Calculated properties

Crystal; Space group; Case; Functional; Remark; Result; observed
SrCaRu2O6; I-42m; -; r2SCAN+D3(BJ); -; "density of states N(E) averaged over approximately E_F ± 0.2 eV 0.265 states/eV per atom; spin polarization near the Fermi level -98.39 %; maximum local spin moment 1.109 Bohr magnetons"; -
Nb3Sb; Pm-3n; -3.6% biaxial strain in the (001) plane, other dimensions held; AM05; -; "elastic strain energy 76.18 meV atom⁻¹; avg. in-plane stress (+ = tension) -20.41 GPa"; -
TaWCrC; P-3m1, no. 164; 0% unlike-species pairs, P-3m1 ordering; DFT (LDA); -; density of states N(E) averaged over approximately E_F ± 0.4 eV 0.794 states/eV per atom; -
CSi3; P-4m2, no. 115; -; DFT-PBEsol; -; density of states at the Fermi energy 0.123 states/eV per atom; -
ZnS; P3m1; +1.6% uniaxial strain along [1-100]; DFT (r2SCAN); -; average volume per atom 20 Å^3/atom; unstrained ZnS (4-layer polytype, P63mc): volume 19.81 Å³/atom (diffraction)
WS2; -; sheet, +0.5% uniaxial strain in its plane, at right angles to a shortest lattice vector; DFT-PBEsol; -; "mean nearest-neighbour (NN) spacing 2.399 angstrom; thickness d from the bottommost to the topmost atom 3.131 angstrom; shortest bond length from W to its first coordination sphere 2.399 angstrom; distance from tungsten to the furthest atom in its first coordination sphere 2.403 angstrom; in-plane strain perpendicular to the loading direction -0.100 %"; -
Cd2SSe; I212121, no. 24; -; PET-OMat-S (machine-learned potential); -; average volume per atom 28 Å^3/atom; -
HfTiO4; R-3m, no. 166; -; LAK; -; reciprocal of the direction-averaged inverse hole effective mass 0.663 m_0; -
MoNbTi2O8; C2/m, no. 12; under biaxial strain of -2% in the (010) plane; DFT-PBE; -; "density of states N(E) averaged over approximately E_F ± 0.4 eV 0.398 states/eV per atom; spin polarization near the Fermi level 25.51 %; maximum local spin moment 1.372 Bohr magnetons"; -
InGaBSb3; P3m1; -; DFT (LDA); -; density of states N(E) averaged over approximately E_F ± 0.2 eV 0.123 states/eV per atom; -
K3LiGe4; Pnma, no. 62; -; PBE+D3(BJ); doubtful; reciprocal of the direction-averaged inverse hole effective mass 0.720 m_0; -
Pb2ZrSnS6; Cm, no. 8; -; DFT (r2SCAN); -; heat of formation -0.8 eV per atom; -
SnZrO3; Pm-3m, no. 221; constrained to the PbZrO3 lattice; DFT (LDA); -; "mean nearest-neighbour (NN) spacing 2.224 angstrom; average nearest-neighbor distance at the 12-coordinate Sn site 2.905 angstrom"; -
Ba2ZrTiO6; Amm2, no. 38; +0.5% strain applied along the [100] axis; LDA+U; -; computed smallest direct gap 3.247 eV; -
Ga2PAs; P3m1, no. 156; -; DFT (r2SCAN); -; average volume per atom 21 Å^3/atom; -
CrFeHgZn; P4mm, no. 99; -; DFT-PBEsol; not the ground state; "a-axis lattice constant 3.102 angstrom; lattice parameter c 6.102 angstrom; ρ 10.57 g cm⁻³; mean nearest-neighbour (NN) spacing 2.613 angstrom; shortest bond length from Fe to its first coordination sphere 2.540 angstrom; distance from iron to the furthest atom in its first coordination sphere 2.764 angstrom"; -
sphalerite ZnTe; -; -; GW (G0W0@PBE); -; computed E_g 2.1 eV; band gap 2.26 eV
WReS4; P-6m2, no. 187; -; DFT (r2SCAN); doubtful: it includes the strain energy of another functional's geometry; heat of formation -0.6 eV per atom; -
TiTaGe2; Pmm2, no. 25; -; DFT (LDA); -; "density of states N(E) averaged over approximately E_F ± 0.2 eV 0.435 states/eV per atom; mean Fermi velocity ⟨v_F⟩ 5.948 10⁵ m/s"; -
M'-YTaO4; P2/c, no. 13; under biaxial strain of +1% in the (100) plane; DFT-PBEsol; -; "reciprocal of the direction-averaged inverse hole effective mass 1.855 m_0; elastic strain energy 1.852 meV atom⁻¹; avg. in-plane stress (+ = tension) 2.643 GPa"; -
SnSiGe2; P3m1, no. 156; -; DFT-PBE; -; average volume per atom 26 Å^3/atom; -
AgInAsCl; I212121, no. 24; -; r2SCAN+D3(BJ); -; computed smallest direct gap 0.742 eV; -
Na6CS; R-3m, no. 166; -; DFT-PBEsol; -; computed E_g 0.0 eV; -
La2Lu2N3F3; Pm, no. 6; -; DFT-PBEsol; -; computed smallest direct gap 1.966 eV; -